DFT results

PBEsol+DMFT gives Hg4CoY5 (space group P4/mmm) a largest lasting magnetic moment of any d shell in the paramagnetic regime of 0.736 Bohr magnetons, a largest instantaneous d-electron local moment of 1.597 Bohr magnetons and a mass enhancement m*/m of 1.358.
rev-vdW-DF2 gives Ta2GaSe2 (space group R-3m) (+1.5% biaxial strain in the (0001) plane) an atomic volume of 19.9 Å^3/atom.
When unstrained V2Mn2O7 (C2/m) is measured, the volume is 12.85 Å³/atom (diffraction). r²SCAN+rVV10 gives β-V2Mn2O7 (-1.6% biaxial strain in the (001) plane) an atomic volume of 12.0 Å^3/atom.
vdW-DF-cx predicts that Mo3Co2Ni (space group P-6m2) (remark: doubtful: the run may have ended in a false, metastable or unconverged electronic or spin state) has a largest on-site spin moment of 0.000 Bohr magnetons.
PBEsol+D3 gives AlGa2P3 (space group Cm) (at 4 GPa) an atomic volume of 19.5 Å^3/atom.
DFT-PBEsol gives Cr2C (space group Pnnm) a formation enthalpy of -0.18 eV atom⁻¹.
PET-OMat-S (machine-learned potential) gives LaPdAl5 (space group P4/mmm) (remark: without LO-TO splitting) an ω_max(Γ) of 315 1/cm.
optB86b-vdW gives Cu7Pb (space group I4/mmm) a DOS within ~0.2 eV of E_F of 0.307 states/eV per atom.
DFT-HSE06 gives VTaP2O10 (space group P4mm) (at 2 GPa) an a of 6.258 Å, a unit cell dimension c of 4.100 Å, a mass density of 4.694 g/cc, an average nearest-neighbour interatomic distance of 1.563 Å, a shortest O–X distance (X in the first shell) of 1.511 Å and a longest O bond length in the first coordination shell of 1.789 Å.
HISS predicts that Si4CSn2Ge (space group P1) (Cm order with 33% unlike pairs) has a computed band gap E_g of 0.00 eV.
In experiments on Zn2SiO4 (I-42d) at ambient pressure, a = 7.007, c = 6.464 Å (diffraction structure refinement). In experiments on Zn2SiO4 (willemite, R-3) at ambient pressure, the density is 4 g/cm³ (specific gravity of mineral). DFT-HSE06 predicts that Zn2SiO4 (space group I-42d) (at 7.5 GPa) has an a of 6.930 Å, a unit cell dimension c of 6.394 Å, a mass density of 4.820 g/cc, an average nearest-neighbour interatomic distance of 1.716 Å, a shortest Zn–X distance (X in the first shell) of 1.944 Å and a longest Zn bond length in the first coordination shell of 1.945 Å.
mBEEF gives PtMn3N (space group P-4m2) (remark: doubtful: it includes the strain energy of another functional's geometry) a formation enthalpy of -0.57 eV atom⁻¹.